Simulation summary

Task: estimate the r2SCAN+D3(BJ) result for GaAs$_{5}$Se$_{6}$Te$_{3}$ in P3m1, No. 156 (+1.5% equibiaxial strain in (0001)).
Answer: unit cell dimension a 3.916 angstrom, cell length c 27.75 angstrom, D$_{calc}$ 5.862 g/cm3, average nearest-neighbour interatomic distance 2.699 angstrom, shortest bond length from Te to its first coordination sphere 2.937 angstrom and distance from Te to its farthest first-shell neighbor 2.963 angstrom

Q: What does LDA+U give for Ti$_{4}$GaC$_{2}$O in P$\bar{6}$m2, No. 187?
A: The DOS near E$_{F}$ (about ±0.2 eV) is 0.365 states/eV per atom.

Q: What does HSE06 give for InBiSe$_{2}$ in R3m, No. 160 (ε_[1$\bar{1}$00] = +0.5%, uniaxial)?
A: The calculated lowest direct band-gap energy E$_{dir}$ is 0.613 eV and the hole effective mass m$_{h}$* harmonically averaged over directions is 0.262 m_e.

Task: estimate the SevenNet-0 (machine-learned potential) result for ZrSiO$_{4}$ in I4$_{1}$/amd, No. 141 (+1% equibiaxial strain in (110)).
Answer: V/N 11.4 Å^3/atom
As measured, unstrained ZrSiO4 (I41/amd) has a volume of 10.94 Å³/atom (diffraction).

Q: What does RPA@r2SCAN give for W$_{2}$GaC in P6$_{3}$/mmc, No. 194?
A: The E$_{f}$ is 0.05 eV atom⁻¹.

Q: What does PET-OMAD-S (machine-learned potential) give for Sr$_{10}$N$_{4}$SeS$_{3}$ in P1, No. 1 (-1% equibiaxial strain in (010))?
A: The V/N is 24.4 Å^3/atom.

Task: estimate the PBEsol+SOC result for NiAs-type ScTe (ε_[11$\bar{2}$0] = -0.8%, uniaxial).
Answer: DOS near E$_{F}$ (about ±0.2 eV) 0.849 states/eV per atom

Q: What does HSE06 give for EuCa$_{6}$ in R$\bar{3}$, No. 148 (-1.2% equibiaxial strain in (0001))?
A: The net spin moment is 1.19 Bohr magnetons per atom.

Q: What does PBEsol give for magnesium hafnium bismuth oxide (Mg2HfBiO6) in R3, no. 146 (+2.4% biaxial strain in the (0001) plane)?
A: The calculated energy gap is 0.00 eV.

Q: What does PBEsol give for Y$_{6}$CSb$_{2}$S$_{3}$ in C2/m, No. 12?
A: The E$_{f}$ is -1.48 eV atom⁻¹.

Q: What does LAK give for VSi$_{2}$ in Pnma, No. 62 (remark: doubtful: it includes the strain energy of another functional's geometry)?
A: The E$_{f}$ is -0.23 eV atom⁻¹.
Measurements on VSi2 (P6222) find a formation enthalpy of -30 kcal/mol (298 K).

Q: What does LDA give for Sc$_{2}$InGaO$_{6}$ in R3, No. 146 (67% unlike-species pairs, R3 ordering) (remark: doubtful)?
A: The hole effective mass m$_{h}$* harmonically averaged over directions is 2.237 m_e.

Q: What does PET-OMat-S (machine-learned potential) give for MgYPd in P6$_{3}$/mmc, No. 194?
A: The V/N is 21.9 Å^3/atom.

Task: estimate the r2SCAN result for Cd$_{3}$ZnSSe$_{3}$ in P3m1, No. 156 (ε_[1$\bar{1}$00] = -0.75%, uniaxial).
Answer: V/N 26.4 Å^3/atom

Task: estimate the OFR2 result for Sc5Cu4Al in P4/mmm.
Answer: calculated energy gap 0.00 eV

Task: estimate the LDA result for VPt$_{2}$Se$_{5}$Te in P3m1, No. 156.
Answer: DOS near E$_{F}$ (about ±0.2 eV) 0.405 states/eV per atom, spin polarisation near the Fermi level 68.20 % and max. atomic spin moment m$_{s}$ 1.321 μB

Q: What does LDA give for L10 NiPt in P4/mmm, No. 123?
A: The net spin moment is 0.00 Bohr magnetons per atom.
When NiPt (disordered, Fm-3m) is measured, the saturation moment per atom is 0.25 μB (disordered, vibrating sample magnetometer).

Task: estimate the r2SCAN result for Co4Pd5PtNi2 in P1 (P1 order with 40% unlike pairs).
Answer: unit cell dimension a 5.341 angstrom, b-axis lattice constant 5.359 angstrom, cell length c 6.891 angstrom, D$_{calc}$ 11.34 g/cm3 and average nearest-neighbour interatomic distance 2.515 angstrom

Q: What does HSE06 give for SrCaAl$_{2}$O$_{5}$ in Cm, No. 8?
A: The photon energy at which the absorption coefficient reaches 10 μm⁻¹ is 6.480 eV, the reflectance (589 nm) is 8.487 %, the refractive index at 589 nm is 1.822, the k (589 nm) is 0.000, the refractive index at 193 nm is 2.143 and the k (193 nm) is 0.145.

Q: What does rev-vdW-DF2 give for Sb$_{4}$Te$_{3}$ in R$\bar{3}$m, No. 166 (-1.5% equibiaxial strain in (0001))?
A: The V/N is 31.8 Å^3/atom.
Experimentally, unstrained Sb4Te3 (R-3m) has a volume of 31.50 Å³/atom (293 K, diffraction).

Q: What does HSE06 give for Ta$_{2}$Ag$_{9}$Ni in I4/mmm, No. 139 (56% unlike-species pairs, I4/mmm ordering)?
A: The calculated energy gap is 0.00 eV.

Task: estimate the optB88-vdW result for Ca$_{2}$In in Pnma, No. 62 (-1% equibiaxial strain in (001)).
Answer: V/N 31.0 Å^3/atom
As measured, unstrained Ca2In (Pnma) has a volume of 32.53 Å³/atom (diffraction).

Task: estimate the r2SCAN result for Nb$_{5}$Ag$_{2}$ in I4/mmm, No. 139 (under biaxial strain of +2.4% in the (110) plane, other dimensions fixed).
Answer: calculated energy gap 0.00 eV

Task: estimate the LDA result for antifluorite Mg$_{2}$Ge (ε_[001] = +1%, uniaxial).
Answer: photon energy at which the absorption coefficient reaches 10 μm⁻¹ 1.560 eV, reflectance (589 nm) 52.52 %, refractive index at 589 nm 5.876, k (589 nm) 1.492, refractive index at 193 nm 0.407 and k (193 nm) 2.076
When unstrained Mg2Ge (Fm-3m) is measured, the refractive index is 3.9 (at 550 nm, approximate value).